{"compound": "K4SrSe2F2", "space_group": "P4/mmm, #123", "system": "uniaxial [001] strain of +1.2%", "method": "LDA", "theoretical E_gap [eV]": 1.10}
{"compound": "GaAl3O6", "space_group": "R-3, #148", "system": "uniaxial strain ∥ [11-20]: +2%, transverse dimensions constant", "method": "GGA-PBEsol", "remark": "doubtful", "harmonic mean of the directional hole effective masses [m_e]": 1.908}
{"compound": "WVSe4", "space_group": "P-6m2, #187", "system": "constrained to the WMoSe4 lattice", "method": "PBE+D3(BJ)", "theoretical E_gap [eV]": 0.00}
{"compound": "TaInS2", "space_group": "P63/mmc, #194", "method": "GGA-PBE", "atomic volume [Å3/atom]": 21.7}
{"compound": "rhombohedral CsGeCl3", "space_group": "R3m", "method": "GGA-PBE", "lowest zone-centre optic mode frequency (negative when imaginary) [1/cm]": 24.92}
{"compound": "AuCuSn2", "space_group": "P-3m1, #164", "method": "LDA", "atomic volume [Å3/atom]": 19.8}
{"compound": "Ca2MgPbGe2", "space_group": "P-4m2, #115", "system": "biaxial ε_∥ = +2.4%, (110) plane", "method": "MACE-MPA-0 (machine-learned potential)", "strain energy per atom [meV/atom]": 7.274, "direction-averaged in-plane stress σ_ip (positive for tension) [GPa]": 1.623}
{"compound": "Cr2FeRuN", "space_group": "P4/mmm", "system": "at 4.5 GPa", "method": "r²SCAN", "density of electronic states g(E) within roughly 0.2 eV on either side of the Fermi level [states/eV per atom]": 1.107}
{"compound": "FeGa3 (iron trigallide)", "space_group": "P42/mnm, #136", "system": "biaxial ε_∥ = +1.2%, (001) plane", "method": "PET-OMat-S (machine-learned potential)", "strain energy per atom [meV/atom]": 2.524, "direction-averaged in-plane stress σ_ip (positive for tension) [GPa]": 2.081}
{"compound": "WS2", "system": "sheet, +1% biaxial strain in its plane", "method": "GFN1-xTB (tight binding)", "theoretical lowest direct bandgap [eV]": 1.991}
{"compound": "beta-beryllium oxide", "system": "biaxial ε_∥ = +1%, (001) plane", "experiment": "unstrained BeO (P42/mnm): volume = 6.97 Å³/atom (diffraction)", "method": "GGA-PBEsol", "atomic volume [Å3/atom]": 7.3}
{"compound": "Sr2IrNiO6", "space_group": "I4/m, #87", "system": "16 GPa", "method": "r2SCAN+rVV10", "remark": "doubtful: the run may have ended in a false, metastable or unconverged electronic or spin state", "theoretical E_gap [eV]": 0.00}
{"compound": "WReO6", "space_group": "P4/mmm, #123", "method": "WC", "remark": "doubtful: it includes the strain energy of another functional's geometry", "formation energy per atom [eV per atom]": -1.94}
{"compound": "BaMnO2", "space_group": "R-3m, #166", "method": "r2SCAN+rVV10", "net magnetization [Bohr magnetons per atom]": 1.25}
{"compound": "CePdGa6", "space_group": "P4/mmm, #123", "system": "biaxial ε_∥ = -1%, (100) plane", "method": "r²SCAN", "remark": "doubtful: the average over energy may be far from the value at the Fermi level itself, and can even change the other way", "density of electronic states g(E) within roughly 0.2 eV on either side of the Fermi level [states/eV per atom]": 0.669}
{"compound": "Ge3N4 (germanium nitride)", "space_group": "I-43d, #220", "system": "biaxial ε_∥ = -0.75%, (111) plane", "method": "PBE0@PBE", "theoretical lowest direct bandgap [eV]": 4.213}
{"compound": "LiPN2", "space_group": "I-42d", "method": "GGA-PBE", "lowest zone-centre optic mode frequency (negative when imaginary) [1/cm]": 308.6}
{"compound": "Al7N2P3As2", "space_group": "Cm, #8", "system": "1.5 GPa", "method": "GGA-PBEsol", "maximum first-shell Al–neighbour separation r_max [Å]": 2.400, "volume change [%]": -1.493}
{"compound": "YAl2InN4", "space_group": "Cmmm, #65", "method": "PET-MAD-S 1.6 (machine-learned potential)", "formation energy per atom [eV per atom]": -0.86}
{"compound": "CdAs2 (cadmium diarsenide)", "space_group": "I4122, #98", "experiment": "a = 7.95, c = 4.68 Å (tetragonal), density = 5.88 g/cm³ (tetragonal)", "method": "GGA-PBEsol", "cell parameter a [Å]": 7.941, "lattice constant c [Å]": 4.664, "crystal density [g/cm3]": 5.923, "average nearest-neighbor distance [Å]": 2.530, "d_min(Cd–first shell) [Å]": 2.685, "maximum first-shell Cd–neighbour separation r_max [Å]": 2.685}
{"compound": "In3NP2", "space_group": "P3m1, #156", "method": "GGA-PBE", "atomic volume [Å3/atom]": 22.8}
{"compound": "HgBe2S2Se", "space_group": "Imm2, #44", "method": "HSE06@PBE", "theoretical E_gap [eV]": 2.11}
{"compound": "GeSiC", "space_group": "P3m1, #156", "method": "PET-OMAD-S (machine-learned potential)", "atomic volume [Å3/atom]": 13.8}
{"compound": "Cd4STe3", "space_group": "P-4m2, #115", "method": "GGA-PBE", "harmonic mean of the directional hole effective masses [m_e]": 0.145}
{"compound": "Mo4Se5S3", "space_group": "Cm", "system": "-1% uniaxial strain along [010]", "method": "LDA", "remark": "doubtful", "CBM effective mass [m_e]": 0.62}
{"compound": "HfZrGe2O8", "space_group": "I-4, #82", "method": "GGA-PBE", "atomic volume [Å3/atom]": 10.7}
{"compound": "WTiS3Se", "space_group": "P3m1, #156", "method": "rev-vdW-DF2", "atomic volume [Å3/atom]": 18.9}
{"compound": "Li2TaNbO6", "space_group": "Pmm2, #25", "method": "GGA-PBEsol", "atomic volume [Å3/atom]": 12.3}
{"compound": "Sr2GeMnO6", "space_group": "P-3m1, #164", "system": "4.5 GPa", "method": "GGA-PBEsol", "remark": "not the ground state", "CBM effective mass [m_e]": 1.76}
{"compound": "SrAl2HfO6", "space_group": "Imm2", "system": "+3% biaxial strain in the (100) plane, other dimensions held", "method": "PET-OMat-S (machine-learned potential)", "strain energy per atom [meV/atom]": 23.65, "direction-averaged in-plane stress σ_ip (positive for tension) [GPa]": 10.93}
{"compound": "rock-salt ZnO", "space_group": "Fm-3m", "experiment": "a = 4.28 Å (NaCl type), density = 6.91 g/cm³ (rock salt)", "method": "GGA-PBE", "cell parameter a [Å]": 4.338, "crystal density [g/cm3]": 6.620, "average nearest-neighbor distance [Å]": 2.169}
{"compound": "SnGeBi4Se8", "system": "2D sheet, biaxially strained in plane by +1.2%", "method": "r²SCAN", "remark": "doubtful: the k-mesh, or the interpolation on it, may be too coarse", "work function Φ [eV]": 5.81}